DFT results

compound  space group  case  functional  remark  result  measured
ordered ZnS$_{0.5}$Se$_{0.5}$  P$\bar{4}$m2  (001) plane strained biaxially by +3%  DFT (PBEsol)  without LO-TO splitting  top optical phonon 277 cm⁻¹  -
AlRhRuNb  P4mm  -  DFT (PBEsol)  -  resistivity times mean free path, ρλ (mean over directions) 10.43 10⁻¹⁶ Ω m²; resistivity times mean free path, ρλ (in the basal plane) 9.993 10⁻¹⁶ Ω m²; resistivity times mean free path, ρλ (along c) 11.43 10⁻¹⁶ Ω m²; Poisson's ratio (Hill average) 0.321; longitudinal speed of sound in a polycrystal 6.122 km/s; transverse speed of sound in a polycrystal 3.141 km/s  -
ScAlN2  P4/mmm  -1% uniaxial strain along [110]  DFT (PBEsol)  -  volume 9.9 Å³ per atom  -
antifluorite lithium sulfide  Fm$\bar{3}$m  -  HSE06 hybrid DFT  -  calculated smallest direct gap 5.358 eV  -
hcp Sc  P63/mmc  -  DFT (PBEsol)  -  bulk modulus 57 GPa  bulk modulus = 56.6 GPa (α, close-packed hexagonal, 300 K)
magnesium antimonide  P$\bar{3}$m1  pressure: 1 GPa  DFT (PBEsol)  -  change in volume -2.091 %  -
ZrCoBi  F-43m  -  AM05  -  energy of formation -0.46 eV per atom  -
B2NP  P3m1  +3.6% shear strain between [11-20] and [1-100]  GFN1-xTB (tight binding)  -  energy relative to the unstrained cell 6.321 meV/atom; shear stress 6.230 GPa  -
anti-CdCl2-type cesium oxide  -  pressure: 3 GPa  DFT (PBEsol)  -  volume 28.0 Å³ per atom  Cs2O (R-3m) at ambient pressure: volume = 33.10 Å³/atom (diffraction)
hcp cadmium  -  +1.6% axial strain along [0001] at fixed cross-section  r2SCAN meta-GGA  without LO-TO splitting  top optical phonon 78 cm⁻¹  -
ordered SrTe$_{0.5}$S$_{0.5}$  P4/mmm  -  DFT (PBEsol)  -  shear modulus (Hill average) 26.47 GPa; Young's modulus (Hill average) 65.59 GPa; highest zone-centre vibration of the computed cell 170.6 cm⁻¹; energy of mixing from SrS and SrTe in the Fm-3m structure 101.2 meV/atom; Poisson's ratio (Hill average) 0.239; longitudinal speed of sound in a polycrystal 4.197 km/s  -
AuHf$_2$  I4/mmm  -  r2SCAN meta-GGA  -  resistivity times mean free path, ρλ (in the basal plane) 19.56 10⁻¹⁶ Ω m²; resistivity times mean free path, ρλ (along c) 30.46 10⁻¹⁶ Ω m²  -